Simulation summary

Within r2SCAN0, α-Mg3Bi2 (space group P-3m1) is found to have a ΔH_f of -0.4 eV/atom. Measurements on it find a formation enthalpy of -126.8 kJ/mol.
3R-zirconium(II) chloride (space group R3m) was studied in BEEF-vdW, where its ΔH_f equals -1.8 eV/atom. In the lab, ZrCl2 (phase not stated) shows a formation enthalpy of -120 kcal/mol (single crystal, 298.15 K).
Within B3LYP, alpha-tungsten(VI) chloride (remark: it relaxed far from the starting structure) is found to have a ΔH_f of -1.0 eV/atom. Experimentally, WCl6 (R-3) has a formation enthalpy of -602.5 kJ/mol (298 K).
Within r2SCAN, ThMn12-type titanium dodecaberyllide is found to have a ΔH_f of -0.2 eV/atom.
tetragonal bismuthyl bromide was studied in HSEsol, where its ΔH_f equals -1.2 eV/atom. In the lab, it shows a formation enthalpy of -297 kJ/mol.
Within RPBE, CsCdInTe3 (space group C2/c) is found to have a ΔH_f of -0.7 eV/atom.
L12 TaRh3 (space group Pm-3m) was studied in revTPSS, where its ΔH_f equals -0.6 eV/atom.
perovskite sodium trifluoromanganate was studied in rVV10, where its ΔH_f equals -2.6 eV/atom.
Within r2SCAN, goslarite (ZnSO4·7H2O) is found to have a ΔH_f of -1.2 eV/atom. When it is measured, the formation enthalpy is -1.181 eV/atom (goslarite, 298 K).
Within r2SCAN, orthorhombic YFeO3 (space group Pnma) is found to have a ΔH_f of -2.8 eV/atom.
Within optB88-vdW, KV2O4(IO3)3 (space group Ima2) is found to have a ΔH_f of -1.4 eV/atom.
Within r2SCAN+D4, green phase BaDy2CuO5 is found to have a ΔH_f of -3.1 eV/atom.
Within AM05, TlAgSe2 (thallium silver selenide) (space group P-31m) is found to have a ΔH_f of 0.1 eV/atom.
the Co-V-Ga compound Co2VGa (space group Fm-3m) was studied in BLYP, where its ΔH_f equals -0.2 eV/atom. In experiments on Co2VGa (Fm-3m), the formation enthalpy is -113 kJ/mol (at 298 K, by direct synthesis calorimetry).
the Mn-Ni compound MnNi (space group P4/mmm) was studied in optB86b-vdW, where its ΔH_f equals -0.2 eV/atom.
antifluorite K2O (space group Fm-3m) was studied in PBE+D3, where its ΔH_f equals -1.1 eV/atom. Experiment gives K2O (Fm-3m) a formation enthalpy of -86.4 kcal/mol (anti-fluorite, 298 K).
MnBr2 (manganese dibromide) (space group P-3m1) was studied in optB88-vdW, where its ΔH_f equals -0.8 eV/atom. Measurements on it find a formation enthalpy of -384.9 kJ/mol (hexagonal, 298 K).
Within r2SCAN+D3, Tl4Nb2S11 (thallium niobium sulfide) (space group P-1) is found to have a ΔH_f of -0.7 eV/atom.
Bi2MnTe4 (manganese bismuth telluride) (space group R-3m) was studied in r2SCAN+D4, where its ΔH_f equals -0.4 eV/atom.
Within revTPSS, Ba3Zr2S7 (space group P42/mnm) is found to have a ΔH_f of -2.0 eV/atom.
Within HSE06, bismuthinite (bismuth trisulfide) (space group Pnma) is found to have a ΔH_f of -0.4 eV/atom. When it is measured, the formation enthalpy is -143.1 kJ/mol, or -0.2966 eV/atom (bismuthinite).
Within vdW-DF3-opt2, Ba3P3O10Cl (space group Pca21) is found to have a ΔH_f of -2.9 eV/atom.
CsHoZnTe3 (space group Cmcm) was studied in revPBE, where its ΔH_f equals -1.1 eV/atom.
Within LAK, Hf2InC MAX phase (space group P63/mmc) is found to have a ΔH_f of -0.7 eV/atom.